Simulation summary

With HSE06, we obtain for a neutral Ba_{Sr} center in BaSrBiAt (space group R3m, #160) (28-atom cell) an average outward displacement of the defect's nearest neighbors of 0.072 Å and a largest host-atom relaxation distance of 0.119 Å.
With r2SCAN, we obtain for P substituting for S (site 1 of 2) in Ge5S2SeTe2 (space group Cm) (25% P) (remark: doubtful: it relaxed to a cell whose proportions differ from the given one's by over 8%) a calculated HOMO-LUMO energy gap ΔE_HL of 0.000 eV.
With HSE06, we obtain for a neutral Pd vacancy (site 3 of 4) in ZrPd9Sb2 (space group P4/mmm) (24-atom cell) a density of states N(E) averaged over approximately E_F ± 0.4 eV of 0.396 states/eV per atom.
With MACE-MPA-0 (machine-learned potential), we obtain for W4Ir5Zn (space group P4/mmm, #123) a polycrystalline shear modulus in the Voigt-Reuss-Hill approximation of 177.8 GPa, an E_Hill of 447.5 GPa, an elastic constant C11 of 637.0 GPa, an elastic constant C12 of 151.8 GPa, an elastic constant C13 of 193.1 GPa and an elastic constant C33 of 453.2 GPa.
With PBEsol, we obtain for a Cd_{Al} center (next to 6 Al, 6 Fe and 2 Mn) in MnFe5Al6 (space group Cmmm, #65) (1 in 18) a unit-cell edge length a of 4.051 Å, a lattice parameter b of 12.19 Å, a c lattice constant of 5.769 Å, a doped-site bond distance d_avg, averaged over the 14 nearest neighbours of 2.704 Å and an atomic volume change ΔΩ/Ω_0 of 1.606 %.
Calculations on a Si_{Se} center (6-fold site) in Sb2Se2Te (space group R3m, #160) (1 in 14) with HSE06+D3(BJ) (remark: doubtful: it includes the strain energy of another functional's geometry) yield an energy of substitution of 2.3 eV.
With HSE06, we obtain for an I_{S} center (next to 1 Ca and 3 Mo) in Chevrel phase CaMo6S8 (6.25% I) a density of states N(E) averaged over approximately E_F ± 0.4 eV of 0.218 states/eV per atom.
Calculations on InGa3As4 (space group Amm2, #38) with LDA (remark: doubtful: it includes the strain energy of another functional's geometry) yield an InAs–GaAs mixing energy (P42/mnm endmembers as reference) of 16.80 meV/atom.
Calculations on a neutral Cu_{P} center in YCuP (space group P63/mmc, #194) (24-atom cell) with HSE06 yield a density of states N(E) averaged over approximately E_F ± 0.4 eV of 0.440 states/eV per atom.
Calculations on substitutional vanadium on the W site in WCr (space group Pm-3m, #221) (25% V) with WC yield a density of states N(E) averaged over approximately E_F ± 0.4 eV of 0.584 states/eV per atom.
Calculations on PuZn2 (space group Fd-3m, #227) with LDA (remark: doubtful: it includes the strain energy of another functional's geometry) yield a formation energy from the elements of -0.2 eV per atom.
With r2SCAN, we obtain for a neutral V_{Al} center (8-fold site) in RhAl3 (space group P42/mnm, #136) (32-atom cell, Rh-rich) an E_form of 1.0 eV.
Calculations on a Hg_{Al} center (5-fold site) in Ti2CoCu3Al2 (space group Pm, #6) (1 in 8) with PBEsol yield a density of states N(E) averaged over approximately E_F ± 0.4 eV of 0.700 states/eV per atom.
With r2SCAN, we obtain for K substituting for Sr (site 2 of 2) in α-SrSiO3 (space group C2/c) (1 in 6) a unit-cell edge length a of 12.39 Å, a lattice parameter b of 7.249 Å, a c lattice constant of 10.95 Å, a doped-site bond distance d_avg, averaged over the 8 nearest neighbours of 2.782 Å and an atomic volume change ΔΩ/Ω_0 of 2.388 %.
With r2SCAN, we obtain for rocksalt tantalum carbide(001) surface (space group Fm-3m, #225) (4.4 Å film) a work function of 3.1 eV. When it is measured, the work function is 4.3 eV ((001) face, experiment quoted from Aizawa).
Calculations on SrCu2O3 (space group Cmmm) with vdW-DF2 yield a density of states N(E) averaged over approximately E_F ± 0.4 eV of 0.308 states/eV per atom.
With AM05, we obtain for a neutral Ge_{V} center (site 1 of 4) in V6WGe (space group Amm2, #38) (32-atom cell) a density of states N(E) averaged over approximately E_F ± 0.4 eV of 0.870 states/eV per atom.
With HSE12s, we obtain for BaZn2Al (space group R-3m, #166) a density of states N(E) averaged over approximately E_F ± 0.2 eV of 0.543 states/eV per atom and a mean Fermi speed of 5.803 10⁵ m/s.
With GW (G0W0 from r2SCAN), we obtain for a Sn_{Si} center in InSiTe3 (space group P-31m, #162) (1 in 6) a calculated maximum gap around the Fermi energy of 0.919 eV and a calculated HOMO-LUMO energy gap ΔE_HL of 0.919 eV.
With HSE06, we obtain for the (101) surface of K2OsO2Cl4 (space group I4/mmm) (16.3 Å film) a calculated min. direct gap of 3.347 eV.
With TASK, we obtain for PbCd2STe2(11-20) surface (space group P3m1, #156) (9.3 Å film) an electron affinity χ of 2.5 eV.
With HSE06, we obtain for Fe3AlGe (space group R-3m, #166) a calculated VBM–CBM gap of 0.0 eV.
With HSE06, we obtain for Br substituting for Cl (site 2 of 2) in Na2CaPbCl6 (space group R3) (1 in 18) a calculated maximum gap around the Fermi energy of 5.354 eV and a calculated HOMO-LUMO energy gap ΔE_HL of 5.354 eV.
With SOGGA, we obtain for an In_{Sn} center in Pb3SnSe2Te2 (space group P4mm, #99) (1 in 4) (remark: doubtful: it includes the strain energy of another functional's geometry) an energy of substitution of 0.3 eV.
Calculations on a free-standing 2D crystal of HfSeH2 (space group R-3m, #166) (3 layers) with rev-vdW-DF2 yield a directional harmonic mean hole mass ⟨1/m_h*⟩⁻¹ of 0.421 m0.
Calculations on CoPtNi3Al3(110) surface (space group P4mm, #99) (10.0 Å film) with LDA yield a density of states N(E) averaged over approximately E_F ± 0.2 eV of 0.662 states/eV per atom.
Calculations on Sn6SSe5(010) surface (space group C2/m, #12) (12.6 Å film) with r2SCAN yield an ionisation energy of 4.6 eV.
With LDA, we obtain for a neutral F_{i} center in YSc3In2N6 (space group P3m1, #156) (48-atom cell, from the pure elements) (remark: doubtful: it includes the strain energy of another functional's geometry) an E_form of -1.1 eV.
Calculations on a neutral V_{W} center (next to 6 Se) in W2MoSe2Te4 (space group P3m1, #156) (36-atom cell) with RS-DDH (remark: doubtful: the moment doesn't fit the electron count, so bands are partly filled on this k-mesh) yield a calculated HOMO-LUMO energy gap ΔE_HL of 0.000 eV, a net spin magnetisation per cell of 1.5 Bohr magnetons and a largest atomic spin magnetic moment of 0.167 Bohr magnetons.
Calculations on a neutral V_{Te} center (site 2 of 3) in Ba2AlTe4 (space group P21/m, #11) (28-atom cell, from the pure elements) with r2SCAN (remark: doubtful: the k-mesh, or the interpolation on it, may be too coarse) yield an E_form of 2.7 eV.
Calculations on perovskite CaCrO3(001) surface (10.5 Å film) with HSE06 (remark: not the ground state; doubtful) yield a calculated VBM–CBM gap of 0.5 eV.
Calculations on a Cr_{Mn} center in KMnCO3F (space group P-6c2, #188) (1 in 6) with vdW-DF-C09 (remark: not the ground state) yield a net spin magnetisation per cell of 29 Bohr magnetons and a largest atomic spin magnetic moment of 4.561 Bohr magnetons.